DFT results

1. Hf2TiNi2Pt2As4 (Pm): r2SCAN ħω_p 1.13 eV, root-mean-square Fermi velocity 1.76 ×10⁵ m/s, resistivity–mean free path product (ρλ) 71.5 ×10⁻¹⁶ Ω m², min. plasma freq. 0.66 eV, maximum Drude plasma frequency 1.37 eV, product of bulk resistivity and mean free path (ρ0λ) along the optimal axis 49.7 ×10⁻¹⁶ Ω m²
2. C19H10BrCl3O (#2): r2SCAN+rVV10 energy spacing of the two uppermost valence bands 0.21 eV
3. C15H18F2O4 (#4): r2SCAN+rVV10 shifted to the HSE06 gap static refractive index n(0) 1.63, ε∞ 2.67, real refractive index (589 nm) 1.66, long-wavelength birefringence 0.100, birefringence at 589 nm 0.114, Abbe number (νd) 42
4. Ni2ZrLaP2 (#164): r2SCAN perceptual lightness L* 70, CIE 1976 a* coordinate 0.00, yellowness (b*) 0.00, chroma C* 0.00
5. Lu2PoS2 (#71): HSE06 calculated bandgap 2.05 eV
6. ZnHgSeS (#160): r2SCAN+rVV10 stiffness coefficient c11 93.7 GPa, stiffness coefficient c12 49.5 GPa, stiffness coefficient c13 46.2 GPa, stiffness coefficient c33 110 GPa, stiffness coefficient c44 16.9 GPa, stiffness coefficient c14 -7.5 GPa
7. Ga3Ir4TiY2 (#115): r2SCAN ħω_p 3.12 eV, root-mean-square Fermi velocity 3.69 ×10⁵ m/s, resistivity–mean free path product (ρλ) 19.3 ×10⁻¹⁶ Ω m², min. plasma freq. 2.25 eV, maximum Drude plasma frequency 3.48 eV, product of bulk resistivity and mean free path (ρ0λ) along the optimal axis 15.6 ×10⁻¹⁶ Ω m²
8. Cu4IrY (#216): r2SCAN average Bader charge of Y 1.70 e, average Bader charge of Ir -1.10 e, average Bader charge of Cu -0.15 e
9. MoOBr3 (molybdenum(V) oxybromide) (#14): r2SCAN+U+rVV10 electron effective mass 4.30 m₀
10. Rb2NaAl3F12 (R-3m): r2SCAN electron density-of-states effective mass 0.54 m₀, effective density of states at the conduction band edge at 300 K 1e+19 cm^-3, energy of the next conduction band above the lowest one 2.68 eV, effective hole mass 11 m₀, valence band DOS mass 20 m₀, valence-band effective DOS at 300 K 2.3e+21 cm^-3
11. PbVO5SeF (#61): r2SCAN electron density-of-states effective mass 18 m₀, effective density of states at the conduction band edge at 300 K 1.9e+21 cm^-3, energy of the next conduction band above the lowest one 0.00 eV, effective hole mass 4.1 m₀, valence band DOS mass 3.2 m₀, valence-band effective DOS at 300 K 1.4e+20 cm^-3
12. wolframite-type nickel molybdate (#13): r2SCAN+U maximum spin moment within an atomic sphere 1.69 μB [measured: NiMoO4 (C2/m): ordered moment 1.45 μB (for Ni, 1.5 K, neutron powder diffraction)]
13. BaSrAuGa (Amm2): r2SCAN number of electrons in occupied 4p states per Ga atom 3.1, occupied Ga 4p band center relative to the Fermi level -1.57 eV
14. TiSe2O5 (C2/c): HSE06 calculated smallest direct band-gap energy Eg,dir 2.89 eV, calculated SOC-corrected band gap 2.79 eV
15. CsSi2BO6 (#142): r2SCAN ΔE_hull 0.0 meV per atom, cohesive energy of the solid 6.18 eV atom⁻¹, mass per unit volume 3.56 g/cm³
16. AlNi6Hf (#123): r2SCAN Vzz at the Hf nucleus 2.41 ×10²¹ V/m², EFG asymmetry parameter η at the Hf site 0.00, magnitude of the Hf quadrupole coupling constant 197 MHz, highest pure quadrupole resonance frequency of hafnium 42.1 MHz, Vzz at the Al nucleus -0.16 ×10²¹ V/m², EFG asymmetry parameter η at the Al site 0.00